DFT results

BiSbSe2Te [R-3m, no. 166] was studied in PBEsol+D3, where its hole mass (harmonic mean over directions) equals 0.126 m_e.

Within PBE, YScAl2N4 [Pmmm] is found to have a hole mass (harmonic mean over directions) of 0.360 m_e.

Within PBE, HfZr2Se6 [R-3] is found to have a hole mass (harmonic mean over directions) of 0.490 m_e.

Within PBEsol, Ga3AlN4 [Cm] is found to have a hole mass (harmonic mean over directions) of 0.570 m_e.

Within PBE, ScIn2AlN4 [Cm, no. 8] (remark: doubtful) is found to have a hole mass (harmonic mean over directions) of 1.206 m_e.

Within LDA, CuAg2TaS2Te2 [Cmm2, no. 35] is found to have a hole mass (harmonic mean over directions) of 0.454 m_e and an energy of mixing from Cu3TaS2Te2 and Ag3TaS2Te2 in the Cmm2 structure of -10.78 meV/atom.

Within PBEsol, Ba4SrCdO6 [Pmmm] (remark: doubtful) is found to have a hole mass (harmonic mean over directions) of 0.948 m_e.

A sheet of BN [Fmm2, no. 42] (2-layer slab) was studied in r²SCAN, where its hole mass (harmonic mean over directions) equals 0.692 m_e.

A sheet of HfZrP2Cl2 [Pm, no. 6] (number of layers: 1) was studied in LDA (remark: doubtful), where its hole mass (harmonic mean over directions) equals 1.479 m_e.

In2SnSiO7 [Cm, no. 8] was studied in LDA, where its hole mass (harmonic mean over directions) equals 2.391 m_e.

Within vdW-DF2, 2H-WS2 [P6_3/mmc, no. 194] is found to have a hole mass (harmonic mean over directions) of 0.744 m_e. When WS2 (single layer, P63/mmc) is measured, the hole mass is 0.39 m_e (monolayer, film, 300 K, parabolic fit of ARPES bands).

Within PBE, perovskite CaZrS3 is found to have a hole mass (harmonic mean over directions) of 0.371 m_e.

A sheet of AgGaBr4 [C2/m] (1 layer) was studied in PBE+D3(BJ), where its hole mass (harmonic mean over directions) equals 0.926 m_e.

InAlO3 [R-3c, no. 167] was studied in LAK, where its hole mass (harmonic mean over directions) equals 1.984 m_e.

Within PBE, InGaO3 [R3c] is found to have a hole mass (harmonic mean over directions) of 1.579 m_e, a highest zone-centre vibration of the computed cell of 603.5 cm⁻¹ and an energy of mixing from In2O3 and Ga2O3 in the R-3c structure of 23.30 meV/atom.

Within LDA, a sheet of β-InSe (2-layer slab) is found to have a hole mass (harmonic mean over directions) of 2.285 m_e.

YScP2O8 [I-4m2, no. 119] was studied in PBEsol, where its hole mass (harmonic mean over directions) equals 2.651 m_e, its shear modulus (Hill average) equals 71.23 GPa, its Young's modulus (Hill average) equals 185.0 GPa, its highest zone-centre vibration of the computed cell equals 1076 cm⁻¹, its energy of mixing from ScPO4 and YPO4 in the I41/amd structure equals 18.15 meV/atom and its Poisson's ratio (Hill average) equals 0.299.

Mg4ZrGeO8 [I-4, no. 82] was studied in r²SCAN (remark: doubtful), where its hole mass (harmonic mean over directions) equals 3.019 m_e.

Ga2AlSbAs2 [C2] was studied in PBEsol, where its hole mass (harmonic mean over directions) equals 0.095 m_e.

Within PBE, ordered PbS0.6Te0.4 [R-3m, no. 166] is found to have a hole mass (harmonic mean over directions) of 0.125 m_e.

Within LAK, GeSb2SeTe3 [R3m, no. 160] (remark: doubtful: the gap is so narrow that the bands may be inverted) is found to have a hole mass (harmonic mean over directions) of 0.296 m_e.

Al3Ga3As4Sb2 [Cm, no. 8] was studied in PBE, where its hole mass (harmonic mean over directions) equals 0.106 m_e, its shear modulus (Hill average) equals 35.78 GPa, its Young's modulus (Hill average) equals 88.88 GPa, its highest zone-centre vibration of the computed cell equals 335.6 cm⁻¹, its energy of mixing from Al3As2Sb and Ga3As2Sb in the Imm2 structure equals 3.449 meV/atom and its Poisson's ratio (Hill average) equals 0.242.

AlBPN [Pmc21] was studied in SCAN, where its hole mass (harmonic mean over directions) equals 0.380 m_e.

Within r²SCAN, AlInGaPSb2 [C222_1, no. 20] is found to have a hole mass (harmonic mean over directions) of 0.139 m_e, a highest zone-centre vibration of the computed cell of 375.6 cm⁻¹ and an energy of mixing from In2GaPSb2 and Al2GaPSb2 in the I-4m2 structure of -3.547 meV/atom.